{"formula": "Ti3AuRh2", "sg": "P4/mmm", "xc": "DFT-LDA", "net magnetization [Bohr magnetons per atom]": 0.00}
{"formula": "MgMoNi2C", "sg": "P4/mmm", "case": "on the lattice of MgFeNi2C", "xc": "DFT-LDA", "net magnetization [Bohr magnetons per atom]": 0.10}
{"formula": "Fe2Pd3Ag", "sg": "#123", "xc": "HSEsol", "net magnetization [Bohr magnetons per atom]": 1.27}
{"formula": "GdNi2B2C", "sg": "I4/mmm", "xc": "DFT-LDA", "net magnetization [Bohr magnetons per atom]": 1.16, "measured": "saturation moment per atom 1.2 μB (single crystal, in a saturating field, 1.5 K, extraction magnetometry)"}
{"formula": "TiSTe", "sg": "#187", "case": "at 3 gigapascals", "xc": "HSE06+D3(BJ)", "net magnetization [Bohr magnetons per atom]": 0.04}
{"formula": "L21 MnRu2Sb", "xc": "DFT-LDA", "net magnetization [Bohr magnetons per atom]": 1.00}
{"formula": "CdNiC2O6", "sg": "#148", "case": "(0001) plane strained biaxially by +2%", "xc": "GGA-PBEsol", "net magnetization [Bohr magnetons per atom]": 0.20}
{"formula": "LaIrBiO6", "sg": "#149", "xc": "r²SCAN", "net magnetization [Bohr magnetons per atom]": 0.11}